When PtScO2 (platinum scandium oxide) in R-3m, #166 is calculated with r²SCAN, the volume per atom is 12.9 Å^3/atom.
We ran DD-r2SCANH with spin-orbit coupling on Mg3RuI8 (magnesium ruthenium iodide) in P63mc, #186 and found that its bandgap difference (lowest direct − fundamental, DD-r2SCANH) is 0.00 eV.
When Cu3Al15TeS23 in P1 is calculated with r2SCAN+rVV10, the calculated density is 2.81 g/cc, the formation energy with respect to competing phases is 41 meV/atom and the atomisation energy per atom is 4.50 eV/atom.
We ran HSE on lanthanum lutetium oxide (LaLuO3) in Pnma, #62 and found that its εs is 32.2. Experimentally, it has a static permittivity of 22 (perovskite, single crystal).
We ran r²SCAN on Co9Se6S2 in Fm-3m, #225 and found that its modulus of rigidity is 61 GPa and its Young's modulus of elasticity is 135 GPa.
We ran r²SCAN on a (102)-oriented surface of Nb-V-Re compound NbV3Re4 in I4/mmm, #139 and found that its E_vac − EF is 3.98 eV.
When Sm4(HO2)(SeO4)4(OH)3 in P1 is calculated with HSE (remark: 4f levels left out), the calculated energy band gap is 4.46 eV.
When the Mg-Ti-Pt compound MgTiPt2 in Fm-3m, #225 is calculated with r²SCAN, the bulk modulus B0 is 171 GPa.
We ran RPBE against the same mixture relaxed again on SrCu2O2 (strontium copper oxide) in I41/amd, #141 (compare: mixture) and found that its E_RPBE(compound) − E_RPBE(competing-phase mixture) is -12 meV/atom.
When Sr3AlO4F in Pnma, #62 is calculated with r2SCAN+rVV10, the ΔHf is -3.40 eV/atom.
When ZrMo3Te6I2(0001) in P63/mmc, #194 is calculated with r2SCAN+rVV10, the ionization potential (IP) is 4.64 eV.
We ran r²SCAN on Ba2Ca3Si2N6 in P-1 and found that its bulk modulus B0 is 80 GPa.
We ran r²SCAN on Pt2Nb11N10 in R3m and found that its total magnetic moment per atom is 0.00 μB per atom.
When CaMn2As2 (calcium manganese arsenide) in P-3m1, #164 is calculated with r²SCAN, the modulus of rigidity is 40 GPa and the Young's modulus of elasticity is 97 GPa.
When ThAgAsO in R-3m, #166 is calculated with r²SCAN, the modulus of rigidity is 50 GPa and the Young's modulus of elasticity is 130 GPa.
We ran HSE on Al2Se3 in Imm2 and found that its total magnetic moment per atom is 0.00 μB per atom.
When copper metavanadate (CuV2O6) in P-1, #2 is calculated with r2SCAN+U+rVV10, the modulus of rigidity is 48 GPa and the Young's modulus of elasticity is 120 GPa.
When Al2CS in P-4m2 is calculated with RPA on RPBE's orbitals, for r2SCAN's lowest face, the γ_RPA is 1.42 J m⁻².
When Cd5Sn3Ge2N10 in Pna21 is calculated with r²SCAN, the bulk modulus B0 is 143 GPa.
We ran r²SCAN on Y2Ni9B (yttrium nickel boride) in P6/mmm, #191 and found that its calculated energy band gap is 0.00 eV.
We ran GW (G0W0@r2SCAN) on chalcopyrite cadmium germanium arsenide (start: r²SCAN) and found that its calculated energy band gap is 0.41 eV. In experiments on it, the band gap is 0.57 eV.
We ran r²SCAN on ZrCoGe in Pnma and found that its calculated density is 7.90 g/cc, its formation energy with respect to competing phases is -53 meV/atom, its atomisation energy per atom is 5.45 eV/atom and its DOS at the Fermi level is 0.64 per eV per atom.
We ran r2SCAN+rVV10 on Hg3Bi4Sb2 in P-1 and found that its elongation of the equilibrium crystal shape is 1.14, its flatness of the equilibrium crystal shape is 1.06, its fraction of the Wulff shape covered by the predominant {hkl} family is 18 %, its weighted surface energy γ̄ (Wulff shape) is 0.46 J m⁻², its formation energy E_f of 5 nm NPs is 0.162 eV/atom and its Wadell sphericity of the Wulff polyhedron is 0.94.
We ran r²SCAN on the Ta-Ga compound TaGa2 in I4/mmm, #139 and found that its total magnetic moment per atom is 0.00 μB per atom.